Computed values

We ran rigid-ion Morse (force field) on Si$_2$GeO$_6$ (C222) (biaxially strained by +1% in the (100) plane) and found that its strain energy is 1.788 meV/atom and its mean in-plane stress σ$_∥$ (positive = tensile) is 1.927 GPa. We ran MACE-MPA-0 (machine-learned potential) on Mo$_3$HfN$_4$ (P2/m) (under biaxial strain of -3% in the (001) plane, other dimensions fixed) and found that its strain energy is 49.47 meV/atom and its mean in-plane stress σ$_∥$ (positive = tensile) is -27.29 GPa. When FeNi (Pm-3m) (on the lattice of FePd) is calculated with SCAN, the D(E) averaged from about 0.2 eV below to about 0.2 eV above E$_F$ is 1.590 states/eV per atom, the average electron speed at the Fermi level is 2.557 10⁵ m/s, the spin polarisation in the vicinity of the Fermi level is -81.29 % and the largest on-site spin moment is 3.311 Bohr magnetons. Measurements on unstrained Fe0.5Ni0.5 (alloy, Fm-3m) find an ordered moment of 2.6 μB (for Fe, neutron diffraction and magnetometry). We ran PBE on Al2AsSb (P-4m2) and found that its S-wave velocity of the polycrystalline material is 2.934 km s⁻¹ and its Debye temperature from elastic constants is 324.6 K. When NaLaZr2O6 (Pmma) (Pmma order with 67% unlike pairs) is calculated with MACE-MPA-0 (machine-learned potential), the maximum phonon frequency at Γ (simulation cell) is 744.8 1/cm and the energy relative to the Imm2 ordering is -2.852 meV/atom. When PbSn (I-4m2) is calculated with r²SCAN, the D(E) averaged from about 0.2 eV below to about 0.2 eV above E$_F$ is 0.512 states/eV per atom and the average electron speed at the Fermi level is 12.76 10⁵ m/s. When W$_3$NbO$_8$ (Cmmm) is calculated with r²SCAN (remark: doubtful: it includes the strain energy of another functional's geometry), the formation energy from the elements is -2.20 eV per atom. We ran LDA on Al$_2$CuNi (P4/mmm) and found that its D(E) averaged from about 0.2 eV below to about 0.2 eV above E$_F$ is 0.216 states/eV per atom and its average electron speed at the Fermi level is 9.502 10⁵ m/s. When Hf2VNi (P4/mmm) is calculated with MACE-MPA-0 (machine-learned potential), the Voigt–Reuss–Hill shear modulus is 49.02 GPa, the Young's modulus (Voigt–Reuss–Hill average) is 128.8 GPa, the single-crystal elastic constant C11 is 190.7 GPa, the single-crystal elastic constant C12 is 83.68 GPa, the single-crystal elastic constant C13 is 78.45 GPa and the single-crystal elastic constant C33 is 176.8 GPa. We ran PET-MAD-S 1.6 (machine-learned potential) on Mo$_2$Nb$_2$Hf$_2$C$_5$ (Cm) (biaxially strained by +0.8% in the (001) plane) and found that its cell volume per atom is 12.4 Å^3/atom. We ran PBEsol on RhMnGe (P$\bar{6}$2m) (ε_[1$\bar{1}$00] = -3%, uniaxial) and found that its cell volume per atom is 14.3 Å^3/atom. As measured, unstrained RhMnGe (Ima2) has a volume of 14.71 Å³/atom (diffraction). When cadmium germanium nitride (CdGeN$_2$) (R3m) is calculated with MACE-MPA-0 (machine-learned potential) (remark: without LO-TO splitting), the highest phonon wavenumber at q = 0 (without LO–TO splitting) is 737 1/cm.